DFT results

1. tetragonal YIn(PO4)2 (I-4m2): r2SCAN formation energy -2.75 eV per atom
2. Zn2VO4 (Imma): r2SCAN formation energy -2.04 eV per atom
3. ZnAl2O4 spinel (Fd-3m): r2SCAN formation energy -2.90 eV per atom; vs measured: formation enthalpy -2071 kJ/mol (298 K)
4. monoclinic Rb2SiS3 (C2/m): r2SCAN formation energy -1.31 eV per atom
5. L12 scandium trialuminide: r2SCAN formation energy -0.48 eV per atom; vs measured: formation enthalpy -174 kJ/mol (L12 ordered cubic, 300 K)
6. monoclinic Sc6SbSe5 (C2/m): r2SCAN formation energy -1.68 eV per atom
7. orthorhombic RbCu2I3 (Cmcm): r²SCAN+rVV10 formation energy -0.69 eV per atom
8. monoclinic SrCa5O6 (C2/m): r2SCAN formation energy -3.17 eV per atom